Computed values

crystal; symmetry; case; functional; remark; result; experiment
GaAlFe4La4; C2, No. 5; -; HSE06; doubtful; formation energy from the elements -0.06 eV atom⁻¹; -
BaKP; F-43m, No. 216; under biaxial strain of +2.4% in the (110) plane; HSE06; -; "ρ 3.017 g cm⁻³; ⟨dNN⟩ 3.297 Å; smallest first-neighbour distance of barium 3.292 Å; largest Ba–ligand distance in the first coordination shell 3.379 Å; (110) out-of-plane strain -1.956 %"; -
RhV; Cmmm, No. 65; under biaxial strain of -2% in the (001) plane; PET-OMat-S (machine-learned potential); -; "ΔE vs. the undeformed cell 13.52 meV per atom; average in-plane stress (tensile positive) -8.038 GPa"; -
YNaK2Cl6; R-3, No. 148; under biaxial strain of -3% in the (0001) plane; SevenNet-0 (machine-learned potential); -; mean atomic volume 29.5 A^3/atom; -
BiSr2I; R-3m, No. 166; -; TASK; -; calculated energy band gap 2.29 eV; -
Zr2CoPtSi2; C2/m; -; PBEsol; without LO-TO splitting; highest Γ-point phonon frequency 405 cm^-1; -
BiInCu2Ni2; P-6m2, No. 187; -; HSE06; -; mean density of states in a window of roughly ±0.2 eV centred on EF 0.199 states/eV per atom; -
ZrLuSi2; Amm2, No. 38; -; r2SCAN+D3(BJ); -; "mean density of states in a window of roughly ±0.2 eV centred on EF 0.383 states/eV per atom; Fermi velocity averaged over the Fermi surface 4.338 10⁵ m/s"; -
ZrCaN2; P4/nmm, No. 129; -; r2SCAN; -; mean atomic volume 16.1 A^3/atom; -
B7NP6; R3m, No. 160; -; PBEsol; -; hole conductivity effective mass (directional harmonic mean) 0.364 mₑ; -
PtVTiS6; Cm, No. 8; under biaxial strain of -2% in the (010) plane; HSE06+D3(BJ); -; maximum site-projected spin moment 1.170 μ_B; -
Zr2GeC MAX phase; -; under biaxial strain of +0.75% in the (0001) plane; PET-OMAD-S (machine-learned potential); -; mean atomic volume 16.3 A^3/atom; -
Pd2Pt3Fe4; C2/m, No. 12; -; PBEsol; -; "length of lattice vector a 8.379 Å; b-axis lattice constant 3.806 Å; cell length c 7.979 Å; ρ 13.91 g cm⁻³; ⟨dNN⟩ 2.612 Å; angle between the a and c axes of the conventional cell 106.6 degrees"; -
C3Cl3N3; C2/c, No. 15; under 8 GPa; HSE06+D3; -; mean atomic volume 13.2 A^3/atom; C3Cl3N3 (Pmmn) at ambient pressure: volume = 21.63 Å³/atom (diffraction)
Mn5Fe; Cmmm; -; AM05; doubtful: it includes the strain energy of another functional's geometry; formation energy from the elements 0.71 eV atom⁻¹; -
Co7Rh; P-6m2, No. 187; under biaxial strain of +1.2% in the (11-20) plane; r2SCAN; -; (11-20) out-of-plane strain -1.155 %; -
Ga4Pt2Mg3; C2/m, No. 12; -; PET-OMat-S (machine-learned potential); -; formation energy from the elements -0.54 eV atom⁻¹; -
Ti2W3Ta3; Immm, No. 71; -; HSE06; -; mean atomic volume 16.8 A^3/atom; -
Rb2SnH5F; I4mm; +2.25% uniaxial strain along [100]; PBEsol; -; calculated smallest direct gap 2.102 eV; -
Pb2GeSe4; P21/m, No. 11; -; r2SCAN; doubtful; hole conductivity effective mass (directional harmonic mean) 0.584 mₑ; -
YNi2P2; P4/nmm; -; SCAN; doubtful: it includes the strain energy of another functional's geometry; formation energy from the elements -1.07 eV atom⁻¹; -
AlB2-type manganese diboride; -; [1-100]–[0001] shear strain: +1.12%; PBEsol; -; magnetization M 0.00 μB/atom; unstrained MnB2 (P6/mmm): saturation moment per atom = 0.19 μB (per Mn atom, corrected for Mn3B4 impurity)
GaPtLaN; P4/nmm, No. 129; -; optB88-vdW; doubtful: it includes the strain energy of another functional's geometry; formation energy from the elements -1.13 eV atom⁻¹; -
CsCl3; R-3m, No. 166; -; PBEsol; -; formation energy from the elements -1.10 eV atom⁻¹; -